Simulation summary

monoclinic Pd$_{5}$Mg (#12) was studied in PET-OMat-S (machine-learned potential), where its bulk modulus equals 138 GPa.

CuHf (Pm-3m) was studied in DFT (PBEsol), where its bulk modulus equals 142 GPa.

C6H4F4Cl2N2 (P-1) was studied in rVV10, where its bulk modulus equals 12 GPa.

Within SevenNet-l3i5 (machine-learned potential), orthorhombic TiCo$_{3}$Pt$_{5}$ (#44) is found to have a bulk modulus of 211 GPa.

Within r2SCAN meta-GGA, rhombohedral In$_{2}$Ga$_{2}$NSb$_{3}$ (#166) is found to have a bulk modulus of 71 GPa.

tetragonal YSc$_{2}$As$_{3}$ (#139) was studied in r2SCAN meta-GGA, where its bulk modulus equals 87 GPa.

Within DFT (PBEsol), tetragonal Cs$_{2}$SnCl$_{3}$Br (#107) is found to have a bulk modulus of 18 GPa.

Within r2SCAN meta-GGA, rhombohedral Lu$_{4}$Co$_{2}$NiZn (#166) is found to have a bulk modulus of 100 GPa.

IrPd (I41/amd) (on the lattice of IrNi) was studied in DFT (PBEsol), where its bulk modulus equals 595 GPa.

Within PET-OMAD-S (machine-learned potential), trigonal Mo$_{4}$W$_{5}$ (#164) is found to have a bulk modulus of 281 GPa.

Within r2SCAN meta-GGA, hexagonal Ti$_{4}$InAs$_{3}$ (#194) is found to have a bulk modulus of 108 GPa.

monoclinic Ag$_{7}$Au (#12) (using the Ag$_{7}$Cu cell parameters) was studied in SevenNet-0 (machine-learned potential), where its bulk modulus equals 117 GPa.

Within r2SCAN meta-GGA, orthorhombic Pt$_{4}$In$_{3}$Sn (#69) (using the Pt$_{4}$In$_{3}$Ga cell parameters) is found to have a bulk modulus of 198 GPa.

Within MACE-MPA-0 (machine-learned potential), NaAuSe2 (C2/m) is found to have a bulk modulus of 31 GPa.

In the lab, MnSi (P213) shows a bulk modulus of 164 GPa. Within PET-OMat-S (machine-learned potential), MnSi (Pm-3m) is found to have a bulk modulus of 189 GPa.

Within DFT (PBEsol), tetragonal Li$_{3}$In (#139) is found to have a bulk modulus of 26 GPa.

rhombohedral Sc$_{2}$GaAl$_{3}$ (#166) was studied in HSE06 hybrid DFT, where its bulk modulus equals 93 GPa.

tetragonal Nb$_{3}$TaRu$_{4}$ (#123) was studied in MACE-MPA-0 (machine-learned potential), where its bulk modulus equals 190 GPa.

tetragonal MoCu$_{2}$ (#139) was studied in HSEsol, where its bulk modulus equals 199 GPa.

tetragonal Fe$_{3}$GaTl$_{2}$ (#123) was studied in DFT (PBEsol), where its bulk modulus equals 101 GPa.

Within MACE-MPA-0 (machine-learned potential), monoclinic BaCuNiF$_{6}$ (#5) is found to have a bulk modulus of 49 GPa.

tetragonal MgSc$_{2}$SnO (#123) was studied in MACE-MPA-0 (machine-learned potential), where its bulk modulus equals 71 GPa.

trigonal TaZrSTe$_{3}$ (#156) was studied in r2SCAN+rVV10, where its bulk modulus equals 32 GPa.

In experiments on Kr (fcc, Fm-3m), the bulk modulus is 3.5 GPa. cubic krypton (#225) was studied in rVV10, where its bulk modulus equals 6 GPa.